crystal  space group  case  experiment  method  remark  V/N [Å³/atom]
ScYSi2O7  C2, #5  -0.8% biaxial strain in the (100) plane  -  DFT-PBEsol  -  12.0
CdZn2Mg3S3Se3  P31m, #157  -  -  PET-OMAD-S (machine-learned potential)  -  23.4
MnP-type palladium monogermanide  Pnma, #62  -  volume = 15.75 Å³/atom (diffraction)  DFT-PBEsol  -  15.8
AgIn2Au3  C2/m, #12  at 6 GPa  -  DFT-PBEsol  doubtful: two programs disagree under PBEsol  17.8
PtTiSi  Pnma, #62  -  -  SevenNet-l3i5 (machine-learned potential)  -  15.0
Sn2CGe  R3m, #160  +2% uniaxial strain along [1-100]  -  MACE-MPA-0 (machine-learned potential)  -  22.4
lithium hafnate  C2/m, #12  +3% biaxial strain in the (001) plane  -  DFT-PBE  -  11.5
NaMn3O2F6  P21/c  -  -  PBE+U  -  12.4
B2 NiTi  Pm-3m  -  NiTi (P21/m): volume = 13.64 Å³/atom (diffraction)  PET-OMat-S (machine-learned potential)  -  13.6
Ti5CN4  R-3m  -2% biaxial strain in the (11-20) plane  -  GFN1-xTB (tight binding)  -  9.1
NiCo3Si8  Pmmm, #47  +4.5% uniaxial strain along [100]  -  DFT-PBE  -  13.2
Hf2ZrSe4Te2  P3m1  +1% biaxial strain in the (0001) plane  -  r²SCAN+D3(BJ)  -  27.3